InBN2 (space group R3m), at 4 GPa | DFT (PBE) | calculated band gap: 0.81 eV
TaSbBr (space group P3m1) | r2SCAN meta-GGA | calculated band gap: 0.00 eV
triclinic H12CuSnN2O6 (space group P-1), +3% isotropic strain within the (100) plane | MS2 | calculated band gap: 2.08 eV
rhombohedral CaHfO2F2 (space group R3m) | DFT (PBE) | calculated band gap: 5.56 eV
Li2SrNb2O7 (space group I4/mmm) | HSE06@PBE | calculated band gap: 3.49 eV
tetragonal In2NAs (space group P-4m2), at the lattice parameters of In2NP | HSE06 hybrid DFT | calculated band gap: 0.00 eV
monoclinic Hf3Zr2N5 (space group C2/m), ε = -2.4% along [001], all other strain components zero | optB88-vdW | calculated band gap: 0.00 eV
tetragonal BaSrHf2O6 (space group P4/mmm), +4.5% shear, axes [001] and [110] | DFT-LDA | calculated band gap: 3.25 eV
Mo2Re2ZnAl (space group Cm), +2.4% biaxial strain in the (100) plane | DFT (PBEsol) | calculated band gap: 0.00 eV
cubic Mg3ZnO4 (space group Pm-3m) | PBE0 | calculated band gap: 4.69 eV
trigonal BeZnSe2 (space group P3m1) | DFT-LDA | calculated band gap: 2.09 eV
ZrGeSi2O8 (space group I-4) | HSE06@PBE | calculated band gap: 4.15 eV
cubic NaTaO3 (space group Pm-3m), +3% biaxial strain in the (001) plane | HSE06@PBE | calculated band gap: 3.96 eV; vs experiment: unstrained NaTaO3 (perovskite, Pnma): band gap = 4.0 eV (powder, diffuse reflectance)
NaAgSc2S4 (space group C2/m), at 1 GPa | GLLB-SC | calculated band gap: 2.55 eV
hexagonal RuMoCN (space group P-6m2), 4 GPa | DFT (PBE) | calculated band gap: 0.00 eV
rhombohedral HgZnTe2 (space group R3m) | LAK | calculated band gap: 0.31 eV
tetragonal LaVO4, +1% isotropic strain within the (100) plane | PBE+U | calculated band gap: 3.16 eV; vs experiment: LaVO4 (P21/c): optical gap = 3.4 eV (roughly, from a Tauc plot that assumes an indirect gap, at room temperature, by diffuse reflectance, on a polycrystal)
tetragonal In2AsSb (space group P-4m2) | mBJ | calculated band gap: 0.19 eV; vs experiment: InAs0.50Sb0.50 (alloy, zinc blende, F-43m): band gap = 0.11 eV (film, 5 K, magneto-infrared transmission)
MnFePtNi9 (space group P4mm), -2.4% biaxial strain in the (110) plane, other dimensions held | DFT (PBEsol) | calculated band gap: 0.00 eV
alpha-Ti2O3, uniaxial strain ∥ [11-20]: -1% | GFN1-xTB (tight binding) | calculated band gap: 0.00 eV; vs experiment: unstrained Ti2O3 (corundum, R-3c): band gap = 0.1 eV (approximate, low-temperature insulating phase)
TiMoRu2N2 (space group P4mm) | SCAN | calculated band gap: 0.00 eV
orthorhombic Sn2SSe (space group Pmn2_1), +1.5% isotropic strain within the (010) plane | HSE06 hybrid DFT | calculated band gap: 1.24 eV
trigonal Cd4Hg2STe5 (space group P3m1), uniaxial strain ∥ [0001]: +2% | RPBE | calculated band gap: 0.00 eV
rhombohedral Nb4WC5 (space group R-3m), at the lattice parameters of Zr4WC5 | r2SCAN meta-GGA | calculated band gap: 0.00 eV